Simulation summary

monoclinic PdNiSi2 (P21/m) was studied in DFT-r2SCAN, where its density of states within about 0.2 eV of the Fermi level equals 0.281 states/eV per atom. hexagonal YPdAl was studied in PET-MAD-S 1.6 (machine-learned potential), where its energy of formation equals -0.92 eV per atom. Within DFT-PBE, monoclinic SnSi4GeC4 (Cm) is found to have a density of states within about 0.4 eV of the Fermi level of 0.087 states/eV per atom and an energy of mixing from SnSi4Ge5 and SnSi4C5 in the Imm2 structure of 192.0 meV/atom. Within DFT-PBE, substitutional Pb on the Bi site in rhombohedral Au4SnBi (R3) (substituted fraction x = 1/4) is found to have a density of states within about 0.4 eV of the Fermi level of 0.345 states/eV per atom. Substitutional Ca on the Y site in cubic YSb (F-43m) (substituted fraction x = 1/16) was studied in SevenNet-l3i5 (machine-learned potential), where its substitution energy equals -0.69 eV. A sheet of 2H-SnS2 (P-3m1) (1 layer) was studied in HSE06@PBE, where its ionization potential equals 7.32 eV. Experiment gives SnS2 (P-3m1) an ionisation energy of 6.54 eV. Within PW91, substitutional Mn on the Ni site in tetragonal YNi2B2C (I4/mmm) (doped with 25% manganese) is found to have a density of states within about 0.4 eV of the Fermi level of 0.433 states/eV per atom, a spin polarisation near the Fermi level of -36.71 %, a net spin moment of the cell of 1.385 μB and a largest spin moment on one atom of 1.543 μB. The (11-20) surface of rhombohedral BaMgC2O6 (R-3m) (7.5 Å thin film) was studied in DFT-r2SCAN, where its ionization potential equals 6.75 eV. Within DFT (LDA), the (100) surface of tetragonal In3AsSb2 (I-4m2) (9.1 Å thin film) is found to have an ionization potential of 4.79 eV. trigonal Ca3Zn6As3BiP2 (P31m) was studied in optB88-vdW, where its hole mass (harmonic mean over directions) equals 0.148 m_e. Within DFT-r2SCAN, cubic RbKW2O6 (Fm-3m) is found to have a density of 7.949 g/cm³, a mean distance to the nearest neighbour of 2.136 Å, a lattice constant a of 7.892 Å, a mean distance from K to its 12 nearest neighbours of 2.790 Å and a mean distance from Rb to its 12 nearest neighbours of 2.790 Å. NaBiSeS (I41md) was studied in PBE+D3 (remark: doubtful: it includes the strain energy of another functional's geometry), where its energy of mixing from NaBiS2 and NaBiSe2 in the I41/amd structure equals 10.22 meV/atom. Within rVV10, the neutral Se vacancy (site 1 of 3) in monoclinic Bi4Se3Te3 (Cm) (relative to the pure elements, supercell of 30 atoms) is found to have a defect formation energy of 2.04 eV. The (001) surface of orthorhombic Ag2Cd (Immm) (9.0 Å thin film) was studied in DFT-PBE, where its density of states within about 0.2 eV of the Fermi level equals 0.277 states/eV per atom. Cd4S3Se (P3m1) was studied in PET-OMAD-S (machine-learned potential), where its volume equals 25.6 Å³ per atom. scheelite-type ZrGeO4 was studied in SevenNet-0 (machine-learned potential), where its volume equals 10.8 Å³ per atom. Experiment gives it a volume of 10.41 Å³/atom (diffraction). Within PBEsol+D3, a sheet of rhombohedral Bi2Se3 (R-3m) (3 layers) is found to have an electron affinity of 5.17 eV. Within DFT-PBE, rhombohedral Li2ZrMoO6 (R3) is found to have a mean electronic relative permittivity of 5.517, a long-wavelength refractive index (mean over directions) of 2.349 and a birefringence (extraordinary less ordinary index) of -0.015. Within DFT-PBE, a neutral O interstitial in Ta4C3 (R3m) (28-atom cell, C-rich) is found to have a defect formation energy of -2.31 eV. Substitutional Si on the Al site in rhombohedral MgInAlO4 (R3m) (substituted fraction x = 1/4) was studied in MACE-MPA-0 (machine-learned potential), where its substitution energy equals 2.21 eV. Within DFT-PBEsol, Al3GaO6 (Cm) is found to have a density of 4.201 g/cm³, a mean distance to the nearest neighbour of 1.800 Å, a lattice constant a of 11.96 Å, a lattice constant b of 2.958 Å, a lattice constant c of 5.677 Å and a β of the conventional cell of 103.8 °. Within DFT (LDA), the (001) surface of α-Cr (8.5 Å thin film) (remark: doubtful) is found to have a work function of 3.98 eV. Experiment gives Cr (Im-3m) a work function of 4.4 eV (photoelectric). orthorhombic GaSb (Cmc21) (-1% biaxial strain in the (10-10) plane) was studied in DFT-PBEsol, where its lattice constant a equals 4.264 Å, its lattice constant b equals 7.511 Å and its lattice constant c equals 7.026 Å. trigonal Al2PAs (P3m1) was studied in HSE06@PBE, where its calculated band gap equals 2.40 eV.